Simulation summary

We ran PET-MAD-S 1.6+D3(BJ) (machine-learned potential) on ZnSnSb2 (space group I-42d) (-3% uniaxial strain along [110], other dimensions held) (remark: without LO-TO splitting) and found that its highest zone-center phonon frequency is 224 cm-1.
We ran DFT-PBEsol on Y2LiSi2 (space group P4/mbm, tetragonal) and found that its density of states within about 0.2 eV of the Fermi level is 0.563 states/eV per atom.
When Rh5Ni (space group P4/mmm) is calculated with r²SCAN-L, the formation energy is 0.0 eV/atom.
When Hf5Al2 (space group C2/m) (at 6 GPa) is calculated with DFT-HSE06, the volume is 20 Å³/atom.
We ran HSE06+D3(BJ) on Hf3TeSe5 (space group P31m, trigonal) and found that its mean electron effective mass is 0.40 m_e.
When ordered In0.8Ga0.2N (space group R3m, rhombohedral) is calculated with HISS, the calculated band gap is 1.4 eV. Experiment gives In0.8Ga0.2N (alloy, P63mc) a band gap of 0.98 eV (film, 10 K, photoluminescence).
When A15 Mo3Ir (+1% strain applied along the [111] axis) is calculated with HSE12, the lowest optical phonon at the zone centre (negative if imaginary) is 66.89 cm⁻¹.
When NaLaVO4 (space group P4/nmm, tetragonal) (-1.5% strain applied along the [001] axis) is calculated with HSE12 (remark: not the ground state), the calculated band gap is 3.3 eV.
We ran DFT-HSE06 on CsGeO6I (space group P312, trigonal) and found that its volume is 17 Å³/atom.
We ran DFT-PBEsol on Ag4Ti2SeSTe4 (space group Cm, monoclinic) and found that its elastic Debye temperature is 129.5 K.
We ran DFT-r2SCAN on Li2AlIrO4 (space group P2/m, monoclinic) (remark: without LO-TO splitting) and found that its highest zone-center phonon frequency is 623 cm-1.
When ScHfN2 (space group P6_3/mmc, hexagonal) is calculated with DFT (LDA), the volume is 11 Å³/atom.